Calculated properties

Formula & Symmetry & Case & Method & Remark & Calculated bandgap energy [eV] & experimental value \\
\hline
LiIrS$_{2}$ & P$\bar{3}$m1 & - & PBEsol & - & 1.06 & - \\
InGaN$_{2}$ & P$\bar{4}$m2 & biaxially strained by +2% in the (100) plane & LDA+SOC & doubtful: the gap is so narrow that the bands may be crossed or inverted & 0.09 & In0.5Ga0.5N (alloy, wurtzite, P63mc): band gap 1.75 eV (film, 295 K, optical absorption) \\
beta-TaNO & P2$_{1}$/c & - & LDA & - & 1.83 & band gap 2.4 eV (powder, metal-loaded photocatalyst) \\
CrAg$_{3}$Te$_{4}$ & P$\bar{4}$3m & - & HSE06 & - & 0.00 & - \\